First-principles data

compound & symmetry & case & method & result & lab value \\
\hline
AlTaC$_{2}$ & R$\bar{3}$m, No. 166 & - & PET-MAD-S 1.6 (machine-learned potential) & C$_{44}$ 137.4 GPa; Poisson's ratio (Voigt–Reuss–Hill average) 0.224; longitudinal acoustic velocity (polycrystalline average) 7.214 km s⁻¹; polycrystalline shear wave velocity 4.304 km s⁻¹; θ$_{D}$^el 649.1 K & - \\
hafnium oxide & I4$_{1}$/amd, No. 141 & at the lattice parameters of TiO$_{2}$ & LDA & minimum optical phonon frequency ω$_{min}$ at the Γ point (imaginary modes negative) -195.3 cm⁻¹ & - \\
TaP & P63/mmc & - & PBEsol & calculated energy gap 0.00 eV & TaP (I41md): band gap = 0 eV (metallic, no gap) \\
cubic spinel zinc silicate & - & - & PET-OMat-S (machine-learned potential) & mean κ$_{lat}$ (T = 300 K) 6.857 W m-1 K-1; κ$_{l}$,avg (300 K, no isotope scattering) 6.993 W m-1 K-1 & - \\
zinc blende indium phosphide & F$\bar{4}$3m, No. 216 & - & PBEsol & calculated energy gap 0.57 eV & band gap = 1.35 eV (cubic (-43m)) \\
AgNCO & R3m, No. 160 & - & GW (G0W0 from PBE) & calculated E$_{g}$ (direct) 3.667 eV & - \\
LaLuV2O8 & I-4m2 & - & LDA & polycrystalline shear wave velocity 2.841 km s⁻¹; θ$_{D}$^el 401.5 K & - \\
VNbN$_{2}$ & P$\bar{6}$m2, No. 187 & at the lattice parameters of HfNbN$_{2}$ & PBEsol & bulk resistivity × MFP, basal plane 19.63 10⁻¹⁶ Ω m²; out-of-plane (c-axis) ρλ product 15.40 10⁻¹⁶ Ω m² & - \\